Zn₂Co₂Ge (P3̄m1, No. 164)
functional: LDA
remark: without LO-TO splitting
top zone-centre optical mode: 299 1/cm

BaGeO (R3̄m, No. 166)
functional: PBEsol
remark: without LO-TO splitting
top zone-centre optical mode: 327 1/cm

Zn₂KBS₃Cl₂ (R32, No. 155)
functional: r2SCAN
remark: without LO-TO splitting
top zone-centre optical mode: 855 1/cm

HfZrO₄ (hafnium zirconate) (Pmn2₁, No. 31)
functional: PBEsol
remark: without LO-TO splitting
top zone-centre optical mode: 684 1/cm

AgMgTi₄Zr₆ (I4/mmm, No. 139)
functional: PET-MAD-S 1.6 (machine-learned potential)
remark: doubtful: it relaxed to a cell whose proportions differ from the given one's by over 8%; without LO-TO splitting
top zone-centre optical mode: 261 1/cm

PtCo₂Ti (P4/mmm, No. 123), -2.25% equibiaxial strain in (001)
functional: r2SCAN
remark: doubtful; without LO-TO splitting
top zone-centre optical mode: 272 1/cm

PtSeTe (C2/m, No. 12), shear strain of +1.5% between the [010] and [001] directions
functional: rVV10
remark: without LO-TO splitting
top zone-centre optical mode: 193 1/cm

BaZnO₂ (barium zinc oxide) (R3̄m, No. 166), external pressure of 1 GPa
functional: PBEsol
remark: without LO-TO splitting
top zone-centre optical mode: 754 1/cm

CdPdPt (C2/m, No. 12)
functional: PBEsol
remark: without LO-TO splitting
top zone-centre optical mode: 198 1/cm

Al₂GaIn₃N₆ (P3m1, No. 156)
functional: MACE-MPA-0 (machine-learned potential)
remark: without LO-TO splitting
top zone-centre optical mode: 738 1/cm

PbSnGe₃Si₃ (Pm, No. 6), -1.6% equibiaxial strain in (001)
functional: r2SCAN
remark: without LO-TO splitting
top zone-centre optical mode: 377 1/cm

InAu₃ (Pm3̄m, No. 221)
functional: PBEsol
remark: without LO-TO splitting
top zone-centre optical mode: 138 1/cm

AlNi₅ (Cmmm, No. 65), uniaxial [001] strain of -4.5%, laterally clamped
functional: r2SCAN
remark: without LO-TO splitting
top zone-centre optical mode: 380 1/cm

CsAuSe3 (C2/c), +3.6% shear strain between [001] and [010]
functional: r2SCAN
remark: without LO-TO splitting
top zone-centre optical mode: 237 1/cm
measured: unstrained CsAuSe3 (C2/c): highest zone-centre phonon 243 cm⁻¹ (powder, far-IR absorption)

CaSr₂O₃ (P3̄m1, No. 164), -1% equibiaxial strain in (0001)
functional: PET-OMat-S (machine-learned potential)
remark: without LO-TO splitting
top zone-centre optical mode: 458 1/cm

HfBaAs₂O₈ (C2/m, No. 12)
functional: r2SCAN+D3(BJ)-ATM
remark: without LO-TO splitting
top zone-centre optical mode: 960 1/cm